Calculated properties

Within r2SCAN+rVV10, Cu2HgSiSe3S (No. 8) is found to have a shear modulus of 26 GPa and an E-modulus of 70 GPa.
Within r2SCAN+rVV10, ε-In2S3 is found to have a shear modulus of 28 GPa and an E-modulus of 76 GPa.
Ge2Te3 (No. 12) was studied in r2SCAN+U+rVV10, where its shear modulus equals 6 GPa and its E-modulus equals 15 GPa.
LiZrGe (No. 129) was studied in r2SCAN+D4, where its shear modulus equals 56 GPa and its E-modulus equals 138 GPa.
Within r2SCAN, MAB phase Mn2AlB2 is found to have a shear modulus of 140 GPa and an E-modulus of 313 GPa. In the lab, Mn2AlB2 (Cmmm) shows a shear modulus of 102 GPa (with 9 to 12 vol% of impurity phases, at 300 K, by resonant ultrasound spectroscopy, on a polycrystal) and a Young's modulus of 243 GPa (with 9 to 12 vol% of impurity phases, at 300 K, by resonant ultrasound spectroscopy, on a polycrystal).
Mg2MnF6 (P-31m) was studied in r2SCAN, where its shear modulus equals 43 GPa and its E-modulus equals 113 GPa.
Within r2SCAN, Hf2ZrIrN (No. 63) is found to have a shear modulus of 92 GPa and an E-modulus of 238 GPa.
Within r2SCAN, HfTa3C2 (No. 164) is found to have a shear modulus of 139.8 GPa and an E-modulus of 349 GPa.
ReMn3As4 (No. 6) was studied in r2SCAN, where its shear modulus equals 53 GPa and its E-modulus equals 134 GPa.
Within r2SCAN+rVV10, ZnTeO4 (No. 13) is found to have a shear modulus of 70 GPa and an E-modulus of 183 GPa.
CuCd2(PO4)2 (No. 2) was studied in r2SCAN+U, where its shear modulus equals 30 GPa and its E-modulus equals 79 GPa.
Within r2SCAN, Nb3Ir (Pm-3n) is found to have a shear modulus of 111 GPa and an E-modulus of 288 GPa.
Within r2SCAN+rVV10, CaCuSeF (No. 129) is found to have a shear modulus of 36 GPa and an E-modulus of 95 GPa.
Mg3CdO4 (No. 31) was studied in r2SCAN, where its shear modulus equals 41 GPa and its E-modulus equals 112 GPa.
LiSrAs (No. 62) was studied in r2SCAN, where its shear modulus equals 29 GPa and its E-modulus equals 71 GPa.
Within r2SCAN, Zn2SnSiN4 (No. 31) is found to have a shear modulus of 93 GPa and an E-modulus of 236 GPa.